{"formula": "orthorhombic Ba3InIr", "sg": "Pnma, #62", "xc": "r2SCAN", "energy of formation [eV per atom]": -0.29}
{"formula": "trigonal AlCo6Mn5", "sg": "P-3m1, #164", "xc": "r2SCAN", "energy of formation [eV per atom]": -0.20}
{"formula": "ScPtIn", "sg": "P-62m", "xc": "r2SCAN", "energy of formation [eV per atom]": -1.03}
{"formula": "cubic Pb31Se32V", "sg": "Pm-3m, #221", "xc": "r2SCAN+rVV10", "energy of formation [eV per atom]": -0.67}
{"formula": "GaN", "measured": "formation enthalpy -160 kJ/mol (298 K, thermochemical tables)", "xc": "r2SCAN+rVV10", "energy of formation [eV per atom]": -0.69}
{"formula": "Mn6ZnGeN2", "sg": "P4/mmm", "xc": "r2SCAN", "energy of formation [eV per atom]": -0.38}
{"formula": "orthorhombic Ba3O8Ti3", "sg": "Cmmm, #65", "xc": "r2SCAN", "energy of formation [eV per atom]": -3.25}
{"formula": "rhombohedral La3O6Rh", "sg": "R-3, #148", "xc": "r2SCAN", "energy of formation [eV per atom]": -2.98}